| crystal | symmetry | case | experiment | theory | remark | result |
|---|---|---|---|---|---|---|
| CaPdCoP2 | F222 | - | - | PBEsol+DMFT | - | calculated electronic band gap 0.00 eV |
| intermetallic NbMo5 | Cmmm | - | - | r2SCAN meta-GGA | - | electrical resistivity at 300 K 5.7 μΩ cm |
| potassium aluminum thallium telluride (K2AlTlTe4) | I-42m | - | - | r2SCAN+D3(BJ)-ATM | doubtful | ε_s 11.5 |
| SnSi4Ge3C2 | Imm2 | - | - | DFT-LDA | doubtful: it includes the strain energy of another functional's geometry | E_form 0.31 eV/atom |
| MoAs2 | C2/m | +4.5% uniaxial strain along [001] | - | HSE06 hybrid DFT | - | density of states within about 0.2 eV of the Fermi energy 0.102 states/eV per atom; strain energy per atom 25.82 meV/atom; uniaxial normal stress (compression negative) 11.33 GPa |
| Bi2O2Se | I4/mmm | at 2.5 gigapascals | Bi2O2Se (I4/mmm) at ambient pressure: volume = 18.49 Å³/atom (diffraction) | HSE06 hybrid DFT | - | atomic volume 17.9 Å^3/atom |
| Sr2AlNbO6 | Fm-3m | - | - | r2SCAN meta-GGA | without LO-TO splitting | highest-frequency Γ mode without LO–TO splitting 849 1/cm |
| CdZn2PBr3 | Pm | - | - | HSE06 hybrid DFT | - | calculated electronic band gap 2.57 eV |
| intermetallic Er2CuAu | Fm-3m | - | - | r2SCAN+SOC | - | net spin moment 1.38 μB per atom |
| GeSi6C | P3m1 | - | - | r2SCAN meta-GGA | - | density 2.923 g/cm³; mean nearest-neighbor separation 2.216 Å; unit-cell parameter a 3.674 Å; c-axis lattice parameter 12.30 Å; mean first-shell distance ⟨R⟩ for the Ge site 2.029 Å |
| intermetallic Mg9InSn2 | P4/mmm | constrained to the Mg9InGa2 lattice | - | r2SCAN meta-GGA | - | density of states within about 0.4 eV of the Fermi energy 0.345 states/eV per atom |
| Hf4SiC2As | P-6m2 | - | - | rev-vdW-DF2 | - | atomic volume 15.5 Å^3/atom |